Computed values

Within HSE06@PBE, InGaAl₂N₄ [I4̄2m, No. 121] is found to have a calculated minimum direct energy gap of 3.119 eV.

hexagonal magnesium diboride was studied in r2SCAN meta-GGA, where its D(E) averaged from about 0.2 eV below to about 0.2 eV above E_F equals 0.218 states/eV per atom, its mean magnitude of the group velocity on the Fermi surface equals 8.775 10⁵ m/s, its ħω_p (directional average) equals 7.088 eV, its Drude plasma frequency for light polarized in the basal plane equals 7.251 eV, its Drude plasma energy ħω_p along the c axis equals 6.749 eV and its orientation-averaged ρλ product equals 9.305 10⁻¹⁶ Ω m². Experimentally, MgB2 (P6/mmm) has a plasma energy of 6.3 eV (roughly, along c, from the spectral weight below 1.7 eV, at room temperature, by ellipsometry and reflectivity, on a single crystal) and a plasma energy of 6.3 eV (in the basal plane, 295 K, ellipsometry and reflectivity).

Within DFT (PBEsol), HfAl2 [P6/mmm] (remark: without LO-TO splitting) is found to have a top zone-centre optical mode of 403 1/cm.

CaZn2Sb2 [P-3m1] (-1% biaxial strain in the (0001) plane) was studied in DFT (PBEsol), where its D(E) averaged from about 0.2 eV below to about 0.2 eV above E_F equals 0.037 states/eV per atom, its energy difference ΔE with respect to the unstrained lattice equals 1.624 meV per atom and its ⟨σ_∥⟩ (tension positive) equals -1.098 GPa.

Li2O [Fm-3m] was studied in GLLB-SC, where its calculated minimum direct energy gap equals 9.274 eV.

cubic boron arsenide [F4̄3m, No. 216] (at 9 GPa) was studied in GFN1-xTB (tight binding), where its calculated minimum direct energy gap equals 3.660 eV. In the lab, BAs (zinc blende, F-43m) at ambient pressure shows a smallest direct gap of 4.12 eV (300 K, spectroscopic ellipsometry).

Within DFT (PBEsol), L12 YIn₃ (at 6 GPa) is found to have an average volume per atom of 22.0 Å³/atom. Experiment gives YIn3 (Pm-3m) at ambient pressure a volume of 24.33 Å³/atom (diffraction).

Within DFT (PBEsol), lithium iodide [Cmcm, No. 63] (on the lattice of InI) is found to have a calculated E_gap of 2.91 eV. When unstrained LiI (Fm-3m) is measured, the band gap is 6.4 eV.